rutile HfO2 (biaxially strained by -0.8% in the (001) plane) was studied in CHGNet 0.3.0 (machine-learned potential), where its cell volume per atom equals 13 Å3/atom. Measurements on unstrained HfO2 (P21/c) find a volume of 11.53 Å³/atom (diffraction).